Simulation summary

| Compound | Space group | Case | Functional | Volume per atom [A^3/atom] | measured |
|---|---|---|---|---|---|
| VMoB3 | C2/m | 2 + 2 superlattice | HSE06 | 8.7 | - |
| tetragonal Be8CoIrAl2 | #115 | superlattice with 1/1 periodicity | r2SCAN | 9.1 | - |
| L10 VPt | - | - | r2SCAN | 14.0 | volume 14.08 Å³/atom (diffraction) |
| hexagonal yttrium indate | #194 | - | MACE-MPA-0 (machine-learned potential) | 14.6 | YInO3 (P63cm): volume 13.86 Å³/atom (diffraction) |
| rock-salt TaC | Fm-3m | - | r2SCAN | 11.1 | volume 11.04 Å³/atom (diffraction) |
| tetragonal dialuminum tritelluride | #109 | - | SOGGA | 33.9 | - |
| tetragonal ZrTiSi | #129 | superlattice with 1/1 periodicity | PBEsol | 17.4 | - |
| zinc-blende ZnSe | - | - | r2SCAN | 22.6 | volume 22.76 Å³/atom (diffraction) |
| cubic ordered RhAl0.5In0.5 | #225 | superlattice with 1/1 periodicity | OFR2 | 14.8 | - |
| tetragonal Lu2BiO2 | #139 | - | PBEsol | 18.7 | - |
| orthorhombic Cs2Tl2NiPdSe4 | #25 | superlattice with 1/1 periodicity | HSE06 | 30.6 | - |
| Ca2PN3 | Cmc21 | - | SevenNet-0 (machine-learned potential) | 14.0 | - |
| orthorhombic AgGa3AsPSe2 | #25 | superlattice with 3/3 periodicity | r2SCAN | 23.2 | - |
| Hf2Zr2CN2 | P2 | 2 + 2 superlattice | r2SCAN | 13.8 | - |
| MoNi3Cu4 | P-4m2 | - | PBEsol | 11.5 | - |
| orthorhombic ordered Si0.5Ge0.5O2 | #17 | superlattice with 4/4 periodicity | HSE06 | 15.9 | - |